Formula & Symmetry & Case & Theory & Remark & Result & experimental value \\
\hline
Mg$_{3}$PdAl$_{3}$Ge$_{2}$(10$\bar{1}$0) slab & P$\bar{6}$2m, #189 & t$_{film}$ = 17.5 Å & DFT-r2SCAN & - & surface energy γ 0.95 J m-2 & - \\
ordered HgAl$_{0.5}$Ga$_{1.5}$Se$_{2}$ & Cm, #8 & - & DFT-HSE06 & doubtful: it includes the strain energy of another functional's geometry & mixing enthalpy with respect to C2/m HgGa$_{2}$Se$_{2}$ and C2/m HgAl$_{2}$Se$_{2}$ -4.659 meV atom⁻¹ & - \\
Tl$_{2}$Se$_{5}$ & - & (010) slab, ≈12-Å-thick layer & DFT-r2SCAN & - & CBM depth below vacuum 4.41 eV & - \\
Pb3Cd5S6Te2 & Cm & Se substituting for S (site 2 of 6), 1 in 12 & DFT-r2SCAN & - & substitution energy E$_{sub}$ 0.16 eV & - \\
Ag$_{5}$Al$_{6}$ & C2/m, #12 & - & PET-OMat-S (machine-learned potential) & - & lowest q = 0 optical phonon frequency ν$_{opt}$ (minus sign if imaginary) 41.05 cm⁻¹ & - \\
CdCN$_{2}$ & R$\bar{3}$m, #166 & - & TASK & - & calculated max. energy gap near E$_{F}$ 3.495 eV; calculated highest occupied to lowest unoccupied eigenvalue gap 3.495 eV & - \\
ZrTiMoIr & F$\bar{4}$3m, #216 & neutral hydrogen interstitial defect ($\mathrm{H_{i}}$), relative to the pure elements, supercell of 32 atoms & DFT-HSE06 & doubtful: it includes the strain energy of another functional's geometry & defect formation enthalpy ΔH$_{f}$ -0.31 eV & - \\
LaNi$_{2}$SnP(100) slab & P4/nmm, #129 & t$_{film}$ = 10.6 Å & vdW-DF-cx & - & electronic density of states near the Fermi level (within about 0.2 eV) 0.664 states/eV per atom & - \\
SrCuBiSe$_{3}$ & P2$_{1}$/m, #11 & - & DFT-PBEsol & - & calculated smallest direct gap 0.664 eV & - \\
V$_{8}$Sn(101) slab & I4/mmm, #139 & t$_{film}$ = 5.8 Å & N12 & - & work function φ 3.46 eV & - \\
ZrNi$_{4}$Cu & F$\bar{4}$3m, #216 & - & DFT-HSE06 & - & electronic density of states near the Fermi level (within about 0.4 eV) 0.398 states/eV per atom & - \\
Cs$_{2}$NbCl$_{4}$Br$_{2}$ & I4/mmm, #139 & - & vdW-DF-cx & - & calculated bandgap 0.00 eV & - \\
Sr2RhNi3Sb4 & P-4m2 & neutral Ni vacancy (4-fold site), 30-atom cell & DFT-HSE06 & - & electronic density of states near the Fermi level (within about 0.4 eV) 0.446 states/eV per atom & - \\
CaMg$_{3}$Ti$_{4}$O$_{12}$ & Pm, #6 & - & DFT-PBEsol & doubtful & electron effective mass 1.09 m₀ & - \\
RhNi$_{3}$(0001) slab & P6$_{3}$/mmc, #194 & t$_{film}$ = 8.2 Å & SevenNet-0 (machine-learned potential) & - & surface energy γ 1.81 J m-2 & - \\
Sc$_{2}$HfIr$_{3}$(110) slab & P4/mmm, #123 & t$_{film}$ = 8.8 Å & DFT (LDA) & doubtful: it includes the strain energy of another functional's geometry & surface energy γ 2.42 J m-2 & - \\
B2 CsAu & - & - & BLYP & - & average volume per atom 47.0 Å³/atom & volume = 38.71 Å³/atom (diffraction) \\
Sn$_{3}$Ge$_{4}$S$_{3}$Te$_{4}$ & Cm, #8 & arsenic-for-tellurium substitution ($\mathrm{As_{Te}}$) (site 1 of 4), As doping level: 25% & DFT-r2SCAN & - & a-axis lattice constant 7.846 angstrom; b lattice parameter 4.055 angstrom; unit cell dimension c 23.33 angstrom; average nearest-neighbor distance at the 6-coordinate dopant site 2.915 angstrom; change in average atomic volume -4.471 % & - \\
HfAuAl & P6$_{3}$/mmc, #194 & - & DFT-r2SCAN & - & ΔE$_{f}$ -0.58 eV/atom & - \\
ZnTe & - & hafnium-for-zinc substitution ($\mathrm{Hf_{Zn}}$), site fraction 1/16 & WC & doubtful: it includes the strain energy of another functional's geometry & substitution energy E$_{sub}$ 1.76 eV & - \\
BaVSn$_{2}$F$_{8}$ & P$\bar{1}$, #2 & - & HISS & - & largest atomic spin magnetic moment 2.450 μB & - \\
Sc2FeC2 & C2/m & - & SevenNet-l3i5 (machine-learned potential) & - & ΔE$_{f}$ -0.47 eV/atom & - \\
V$_{4}$W(0001) slab & R$\bar{3}$m, #166 & t$_{film}$ = 13.0 Å & DFT-PBEsol & - & work function φ 3.92 eV & - \\
ordered Sn$_{0.5}$Ge$_{0.5}$S$_{1.5}$Se$_{0.25}$Te$_{0.25}$ & Cm, #8 & - & PET-OMat-S (machine-learned potential) & - & polycrystalline shear wave velocity 2.278 km/s; θ$_{D}$ from the mean sound velocity 261.9 K & - \\